Simulation summary

SevenNet-l3i5 (machine-learned potential) predicts that orthorhombic ordered Mg0.75Cd0.25F2 (space group Pmmm) has a volume of 12.6 Å³ per atom.
MACE-MPA-0 (machine-learned potential) gives tetragonal Sr2PVO6 (space group P4/mmm) a shear modulus (Hill average) of 83.01 GPa, a Young's modulus (Hill average) of 207.7 GPa, an elastic constant C11 of 227.7 GPa, an elastic constant C12 of 100.7 GPa, an elastic constant C13 of 91.15 GPa and an elastic constant C33 of 228.5 GPa.
LDA gives PtCu3 (space group Pm-3m) (remark: doubtful) a mean Fermi velocity of 6.098 10⁵ m/s.
PBEsol gives tetragonal NbTa2C3 (space group I4/mmm) a lattice constant a of 3.140 Å, a lattice constant c of 13.36 Å, a density of 12.37 g/cm³ and a mean distance to the nearest neighbour of 2.207 Å.
MACE-MPA-0 (machine-learned potential) gives monoclinic Ni4HfSrSi4 (space group C2/m) (under biaxial strain of +1.5% in the (010) plane) an energy relative to the unstrained cell of 4.417 meV/atom and a mean in-plane stress, positive in tension of 3.077 GPa.
PBE+U gives Mn2SnO5 (space group Cmcm) a formation energy of -1.95 eV per atom.
AM05 predicts that trigonal Re7W3 (space group P3m1) has a density of states within about 0.2 eV of the Fermi level of 0.925 states/eV per atom.
PBE+D3(BJ) predicts that trigonal SnVS4 (space group P3m1) (nonmagnetic calculation) has a lattice constant a of 3.445 Å, a lattice constant c of 11.47 Å, a density of 4.196 g/cm³ and a mean distance to the nearest neighbour of 2.464 Å.
LDA gives YScIn2N4 (space group R-3m) (R-3m order with 33% unlike pairs) a hole mass (harmonic mean over directions) of 0.418 m_e.
SevenNet-l3i5 (machine-learned potential) gives tetragonal ordered Sn0.0625Ge0.0625Si0.875 (space group P-4m2) a bulk modulus of 82 GPa.
PBEsol gives Pb3Zr2SnO9 (space group Cm) a volume of 14.3 Å³ per atom.
PBE gives NaCuPdH4 (space group I-4m2) (remark: doubtful) a density of states within about 0.2 eV of the Fermi level of 0.058 states/eV per atom.
WC predicts that Pb3SnRu2O9 (space group P4/mmm) (+2% biaxial strain in the (100) plane) has a density of states within about 0.4 eV of the Fermi level of 0.436 states/eV per atom, a spin polarisation near the Fermi level of -11.60 % and a largest spin moment on one atom of 1.035 μB.
PBE predicts that SrTl (space group Pm-3m) (remark: doubtful) has a volume of 34.9 Å³ per atom. In the lab, SrTl (Pm-3m) shows a volume of 32.92 Å³/atom (diffraction).
SevenNet-l3i5 (machine-learned potential) gives orthorhombic ordered LiHgSnSb1.5As0.5 (space group Fmm2) a formation energy of -0.13 eV per atom.
PBEsol predicts that orthorhombic Y2NBr3 (space group Ibam) (4.5 GPa) has a mean electron effective mass of 0.98 electron masses.
r2SCAN gives orthorhombic W2VTiN2 (space group C222_1) (under biaxial strain of -3% in the (001) plane) a volume of 11.1 Å³ per atom.
PBEsol gives cubic Co2Ta (space group Fd-3m) (under biaxial strain of -0.5% in the (111) plane) a lattice constant a of 6.622 Å, a density of 13.67 g/cm³, a mean distance to the nearest neighbour of 2.471 Å, a shortest distance from Ta to its first shell of neighbours of 2.739 Å and a longest distance from Ta to its first shell of neighbours of 2.874 Å. Experimentally, unstrained Co2Ta (C15, Fd-3m) has a = 6.761 Å (298 K). Experimentally, unstrained Co2Ta (α, MgZn2 type, P63/mmc) has a density of 12.73 g/cm³ (X-ray density, X-ray diffraction).
PBE gives Sr3SSe2 (space group P-6m2) a density of 4.140 g/cm³, a mean distance to the nearest neighbour of 3.100 Å, a lattice constant a of 4.333 Å, a lattice constant c of 22.34 Å and a mean distance from the Sr site to its 6 nearest neighbours of 3.119 Å.
PBE predicts that cubic NaKGeF6 (space group F-43m) (under biaxial strain of -1.5% in the (001) plane) has a volume of 15.5 Å³ per atom.
r2SCAN predicts that orthorhombic Zr4O7Se (space group Pmm2) has a hole mass (harmonic mean over directions) of 0.915 m_e.
HSE06 predicts that BiNbTe4 (space group Imma) (+1% biaxial strain in the (010) plane) has a computed band gap of 0.17 eV.
PBEsol predicts that rutile SnO2 (space group P42/mnm) (remark: without LO-TO splitting) has a highest zone-center phonon frequency of 733 cm⁻¹. In the lab, it shows a highest zone-centre phonon of 782 cm⁻¹ (rutile, single crystal, B2g).
HSE06 predicts that monoclinic V2CdZnO7 (space group C2) (C2 site ordering, fraction of unlike pairs = 33%) (remark: doubtful: it includes the strain energy of another functional's geometry) has an energy relative to the C2 order with 100% unlike pairs of 12.22 meV/atom.